Simulation summary

compound; symmetry; case; method; result; measured
calcium zinc oxysulfide (CaZnOS); P6₃mc; r²SCAN-relaxed geometry; an optimally tuned hybrid with spin-orbit coupling; theoretical band gap 4.92 eV; band gap = 3.7 eV (experimental value quoted from Sambrook et al. 2007)
barium manganese tetrafluoride (BaMnF₄); Cmc2₁; -; r²SCAN+D3; bulk modulus 58 GPa; -
cadmium telluromolybdate (CdMoTeO₆); P4̄2₁m; -; r²SCAN+rVV10, corrected for spin-orbit coupling; formation energy -1.67 eV/atom; -
L12 trinickel aluminide; -; -; HSEsol; lattice constant a 3.507 Å; a = 3.566 Å (L1_2)
Li4GeS4; Pnma; -; revPBE+D3; formation energy -1.16 eV/atom; -
NbSbO₄; Pna2₁; -; PBE+D3; volume 13.6 Å³/atom; volume = 13.47 Å³/atom (diffraction)
cotunnite-type plumbous bromide; -; -; DFT (PBE); volume 42.4 Å³/atom; volume = 30.32 Å³/atom (diffraction)
cobalt triphosphide (CoP₃); Im3̄; -; HSE06 hybrid DFT; theoretical band gap 0.00 eV; optical gap = 0.45 eV (at an unstated temperature)
β-NaFeO2-type lithium gallium diselenide; -; -; DFT (PBE); formation energy -0.91 eV/atom; -
alpha-manganese monoarsenide; P6₃/mmc; -; r²SCAN+rVV10; magnetic moment 1.81 μB/atom; saturation moment per atom = 1.7 μB (hexagonal NiAs-type, single crystal, 0 K, magnetization)
LaAl; Cmcm; -; BLYP; formation energy -0.44 eV/atom; -
palladium monoselenide (PdSe); P4₂/mbc; -; r²SCAN+D3; volume 19.8 Å³/atom; volume = 19.50 Å³/atom (153 K, diffraction)
double perovskite Cs2NaFeCl6; Fm-3m; -; revPBE; theoretical band gap 1.01 eV; optical gap = 2.48 eV (at 90 K, by optical absorption, on a single crystal)
α-strontium metasilicate; C2/c; -; BEEF-vdW; volume 15.5 Å³/atom; volume = 14.87 Å³/atom (293 K, diffraction)
Ti2InC; P63/mmc; -; HSE06+D3; "elastic constant C33 320 GPa; elastic constant C44 115 GPa; elastic constant C66 139 GPa"; -
zinc-blende beryllium telluride; -; -; r²SCAN0; theoretical least direct gap 5.38 eV; smallest direct gap = 4.1 eV (zinc blende, 300 K, optical reflection)
Cu; Fm-3m; -; r²SCAN+D4; "isotropic shear modulus 60.6 GPa; isotropic Young's modulus 163 GPa; isotropic Poisson's ratio 0.342; elastic constant C11 212 GPa; elastic constant C12 152 GPa; elastic constant C13 152 GPa"; shear modulus = 45.5 GPa (polycrystal, 293 K), Young's modulus = 130 GPa (soft), Poisson's ratio = 0.33 (polycrystal, cast), C11 = 171 GPa (single crystal, 298 K), C12 = 121.4 GPa (cubic, single crystal, 298 K)
sinoite (disilicon dinitride oxide); -; -; B3LYP; bulk modulus 155 GPa; -
monoclinic thallium gallium selenide; -; -; r²SCAN0; volume 28.5 Å³/atom; volume = 28.00 Å³/atom (diffraction)
HoAu2; I4/mmm; on the r2SCAN structure; RPA; formation energy -0.90 eV/atom; -
LaNi; Cmcm; -; HSE06 hybrid DFT; volume 22.9 Å³/atom; -
1T-TiTe2; P-3m1; -; vdW-DF3-opt2; "lattice constant a 3.744 Å; lattice constant c 6.497 Å"; a = 3.77, c = 6.51 Å (CdI2 type (C6))
dodecacalcium hepta-aluminate (Ca₁₂Al₁₄O₃₃); I4̄; r²SCAN-relaxed geometry; r²SCAN0; theoretical band gap 4.03 eV; Ca12Al14O33 (C12A7, I-43d): band gap = 7.0 eV
Ba₂ZnV₂O₈; P2₁/c; -; revPBE+D3; "lattice constant a 7.931 Å; lattice constant b 16.197 Å; lattice constant c 6.199 Å; cell angle β 90.38 degrees"; -